DFT results

r²SCAN+rVV10 gives the (100) surface of ThFe2CSi (space group Cmcm) (3.9 Å film) (remark: doubtful: it includes the strain energy of another functional's geometry) a surface energy per unit area of 2.48 J/m^2.
HSE06@PBE gives In₅GaSe₆ (space group Cm, no. 8) a calculated band gap Eg of 1.05 eV.
PBE gives AlTaO₄ (aluminum tantalate) (space group C2/m, no. 12) an average volume per atom of 12.1 Å³/atom. When AlTaO4 (C2/m) is measured, the volume is 11.73 Å³/atom (diffraction).
HSE06 gives the (010) HfZrS₄ surface (space group P2₁/m, no. 11) (3.8 Å thick film) a calculated band gap Eg of 2.74 eV.
PBEsol gives the neutral point defect Siᵢ in MoPt₂Si₃ (space group Pmc2₁, no. 26) (simulation box of 24 atoms) a maximum host-atom displacement of 1.822 Å.
PBE predicts that the (101̄0) wurtzite indium arsenide surface (space group P6₃mc, no. 186) (3.7 Å thick film) has an electron affinity (EA) of 3.54 eV. As measured, InAs (phase not stated) has an electron affinity of 4.9 eV (vacuum-cleaved surface).
LDA predicts that the point defect Ge(P) in Ga₂PSb (space group P4̄m2, no. 115) (1 out of 8) has a calculated gap between the highest occupied and lowest unoccupied levels of 0.000 eV.
PBEsol predicts that the point defect As(S) (12-fold site) in PbCl2-type thorium disulfide (space group Pnma, no. 62) (1 out of 16) (remark: doubtful) has a net μ_spin per cell of 0.165 μ_B and a maximum local spin moment of 0.045 μ_B.
PBE0@PBE gives 1T-hafnium diselenide (space group P3̄m1, no. 164) a calculated band gap Eg of 1.68 eV. As measured, it has a band gap of 1.22 eV (CdI2-type layered hexagonal, single crystal, 300 K, optical absorption).
bond-order (force field) gives Cd2SeTe (space group Pmn21) an average volume per atom of 30.6 Å³/atom.
PBEsol predicts that the (001) alpha-cristobalite silica surface (8.8 Å thick film) has an ionization potential of 8.09 eV. In the lab, SiO2 (amorphous) shows an ionisation energy of 9.4 eV.
PBE gives Ca₂Pt₃O₈ (space group R3̄m, no. 166) an a-axis lattice constant of 6.293 Å and a unit cell dimension c of 15.44 Å. Measurements on it find a = 6.196, c = 15.404 Å (diffraction).
RPBE gives the point defect Pb(In) in zinc blende indium antimonide (1 out of 16) (remark: doubtful: it includes the strain energy of another functional's geometry) a ΔE_sub of 0.65 eV.
PBE predicts that the (112̄0) Al₃NPAs surface (space group P3m1, no. 156) (7.3 Å thick film) has an electron affinity (EA) of 4.00 eV.
PW91 gives HfTiSi₂ (space group Pmc2₁, no. 26) (remark: doubtful: it includes the strain energy of another functional's geometry) a heat of formation of -0.75 eV/atom.
BLYP gives a 2D form of tungstenite (tungsten disulfide) (space group P6₃/mmc, no. 194) (2 monolayers) an electron affinity (EA) of 3.67 eV. Experiment gives WS2 (R3m) an electron affinity of 3.62 eV (film, 1 layer, inverse photoemission with UPS).